With r²SCAN+U+rVV10, we obtain for monoclinic FeAgOBr2 (space group P21/m) a largest atomic moment of 3.87 μB, a magnetisation of 0.00 T and a lead of parallel spins over the best other order of -105 meV per magnetic atom.
With r²SCAN+U, we obtain for orthorhombic rubidium ferrite (space group P212121) a largest atomic moment of 3.67 μB, a magnetisation of 0.00 T and a lead of parallel spins over the best other order of -327 meV per magnetic atom. In experiments on RbFeO2 (Pbca), the ordered moment is 3.925 μB (for Fe, neutron powder diffraction).
With r²SCAN+U, we obtain for CoCr(BO3)2 (space group R-3) a largest atomic moment of 2.47 μB.
With r²SCAN+U, we obtain for NaFeF6 (space group P42nm) (remark: the magnetic order is undecided) a largest atomic moment of 2.51 μB, a magnetisation of 0.30 T and a lead of parallel spins over the best other order of 0.0 meV per magnetic atom.
With r²SCAN+U, we obtain for monoclinic VMn4O5 (space group P21/m) a largest atomic moment of 4.24 μB, a magnetisation of 0.00 T and a lead of parallel spins over the best other order of -109 meV per magnetic atom.
With r²SCAN+U, we obtain for tetragonal CoBa2O3 (space group P4/nmm) a largest atomic moment of 2.49 μB, a magnetisation of 0.00 T and a lead of parallel spins over the best other order of -37 meV per magnetic atom.
Calculations on CsKPd2F6 (space group Fm-3m) with r²SCAN yield a largest atomic moment of 1.23 μB, a magnetisation of 0.00 T and a lead of parallel spins over the best other order of -394 meV per magnetic atom.
Calculations on monoclinic InMnCaO4 (space group C2) with r²SCAN yield a largest atomic moment of 3.22 μB, a magnetisation of 0.00 T and a lead of parallel spins over the best other order of -11 meV per magnetic atom.
Calculations on Li5Ti3O8 (space group R-3m) with r²SCAN+U (remark: the magnetic order is undecided) yield a largest atomic moment of 0.24 μB, a magnetisation of 0.00 T, a size of the spin polarisation at Fermi level of 0.0 % and a lead of parallel spins over the best other order of 0.0 meV per magnetic atom.
With r²SCAN+U+rVV10, we obtain for tetragonal perovskite potassium chromium trifluoride a largest atomic moment of 3.10 μB, a magnetisation of 0.00 T and a lead of parallel spins over the best other order of -3 meV per magnetic atom. In the lab, KCrF3 (monoclinic perovskite (I112/m), C2/m) shows an ordered moment of 3.34 μB (for Cr, 10 K, neutron powder diffraction).
Calculations on NaCuFe2S4 (space group Pc) with r²SCAN yield a largest atomic moment of 3.43 μB, a magnetisation of 0.00 T and a lead of parallel spins over the best other order of -482 meV per magnetic atom.
With r²SCAN+rVV10, we obtain for cubic OsKCl6 (space group F-43m) a largest atomic moment of 1.63 μB, a magnetisation of 0.00 T and a lead of parallel spins over the best other order of -28 meV per magnetic atom.